NaBiTi$_{2}$O$_{6}$ (sodium bismuth titanate) (R3), uniaxial strain ∥ [0001]: +1.6% by GGA-PBEsol → softest optical mode frequency at q = 0 (negative if unstable) 101.3 cm^-1, ε$_{∞}$ (isotropic average) 6.534, n$_{∞}$ (orientational average) 2.556, birefringence (n$_{e}$ − n$_{o}$) -0.228; vs measured: NaBiTi2O6 (alloy, R3c): refractive index 2.321 (film, transmission fringes)
AgHgAsS3 (Cc), +1.6% biaxial strain in the (010) plane, other dimensions held by GGA-PBE → calculated E$_{g}$^dir 1.326 eV; vs measured: unstrained AgHgAsS3 (Cc): band gap 1.9 eV (powder)
C$_{6}$Ta$_{2}$Ti$_{2}$VZr (P3m1), under biaxial strain of -1% in the (0001) plane by GGA-PBEsol → volume per atom 10 A^3/atom
Ge3Sn (P-4m2) by PET-MAD-S 1.6 (machine-learned potential) → volume per atom 26 A^3/atom
BaGeNi$_{2}$Si (I4mm) by GGA-PBEsol → near-Fermi-level density of states (DOS, window half-width ≈ 0.2 eV) 0.585 states/eV per atom
Cu (copper) (I4/mmm) by r2SCAN meta-GGA → near-Fermi-level density of states (DOS, window half-width ≈ 0.2 eV) 0.287 states/eV per atom, mean carrier speed at the Fermi energy 11.59 10⁵ m/s
dhcp palladium (P6$_{3}$/mmc), input structure in space group P63/mmc by PET-OMAD-S (machine-learned potential) → volume per atom 15 A^3/atom; vs measured: Pd (Fm-3m): volume 14.75 Å³/atom (diffraction)
Bi$_{4}$GeSe$_{8}$Sn, two-dimensional crystal by optB88-vdW (remark: doubtful) → E$_{vac}$ − E$_{F}$ 5.9 eV
beta-tin selenide, uniaxial strain ∥ [001]: +0.8% by rev-vdW-DF2 → strain energy 0.278 meV/atom, σ$_{uniaxial}$ (tensile > 0) 0.430 GPa
Al$_{2}$MgO$_{6}$Zr (R32) by GGA-PBE → mass density 4.557 g/cm³, average nearest-neighbor distance 1.924 Å, cell parameter a 5.147 Å, length of lattice vector c 12.65 Å, mean distance between the magnesium site and the 3 closest atoms 2.013 Å
AlAs$_{3}$Ga$_{4}$P$_{2}$ (R3m), under biaxial strain of +0.5% in the (0001) plane by DFT-LDA → strain perpendicular to the (0001) plane -0.245 %
Al$_{2}$LuO$_{6}$Sc (R32) by SevenNet-0 (machine-learned potential) (remark: without LO-TO splitting) → maximum zone-center phonon frequency (no LO-TO splitting) 747 cm^-1
MoS$_{2}$Te$_{2}$W (P3m1), under biaxial strain of +1.5% in the (0001) plane by GW (G₀W₀@PBE) → calculated energy band gap 0.6 eV
Al$_{7}$Ni (C2/m), under biaxial strain of -0.75% in the (001) plane by r2SCAN meta-GGA → strain energy 0.942 meV/atom, mean biaxial stress (tension positive) -1.533 GPa
CNNbZr (R3m), under biaxial strain of +2% in the (0001) plane by MS2 → near-Fermi-level density of states (DOS, window half-width ≈ 0.2 eV) 0.338 states/eV per atom, mean carrier speed at the Fermi energy 6.674 10⁵ m/s
AlFeBi2O6 (No. 25), +2% biaxial strain in (001), no Poisson relaxation by rev-vdW-DF2 (remark: not the ground state) → largest atomic spin magnetic moment 3.901 Bohr magnetons, strain energy 9.221 meV/atom, mean biaxial stress (tension positive) 5.891 GPa